DFT results

[r2SCAN] Sc2Zr2Tl2C3 (P-3m1), (0001) surface (remark: on the Sc side of (0001), nearest to Sc): r2SCAN activation energy for H₂ dissociation from the gas phase = 0.14 eV
[a search for surface states (r²SCAN)] Cu₂BeSiSe₄ (I4̄) (remark: a learned potential puts a cut that couldn't be used 0.06 J/m² lower): calculated part of the energy gap Eg taken up by surface states = 1.52 eV, calculated band gap narrowing due to occupied surface states = 0.19 eV, calculated extent of unoccupied surface states into the band gap = 1.33 eV
[the study of a defect in HSE06 (with r²SCAN+rVV10's lattice and size correction)] KMg2HTe2 (P4/mmm), Sb on Te's site: EC − ED (HSE06) = 2.26 eV, EA − E_VBM of the defect (HSE06) = 0.83 eV, distance of the deepest charge transition level from the closer band edge, calculated with HSE06 = 0.83 eV
[vdW-DF-cx] Hf₂CBi₂ (R3̄m): D_calc = 12.10 g/cm3, E_compound − E_competing phases = -64 meV per atom, DOS at EF = 0.35 per eV per atom
[r2SCAN] KCu₅S₃ (C2/c): magnetic moment per atom = 0.0 Bohr magnetons per atom
[r2SCAN] Ta₅B₆ (Cmmm): ΔHf = -0.8 eV/atom
[PBEsol] La₃BN₃ (P4/mmm): calculated energy band gap = 0.0 eV
[r2SCAN] Y₁₀Hf₁₃N₂₄ (P3̄m1): cell volume per atom = 13 Å³/atom
[r2SCAN] Y₆Zr₃NbSn₆ (P312): cell volume per atom = 25 Å³/atom
[derived from HSE06, and from the study of self-trapping (r²SCAN, with the carrier's self-interaction removed), with any spin-orbit correction] Y₂TeO₆ (P321): calculated bandgap with any SOC correction, minus the depth of the electron polaron level = 2.69 eV
[PBEsol] MoCrAl₃Si (Pc): G = 65 GPa, Young's modulus = 169 GPa
[r2SCAN] MoO₃ (P2₁3): cell volume per atom = 13 Å³/atom; vs measured: MoO3 (Pnma): volume 12.69 Å³/atom (diffraction)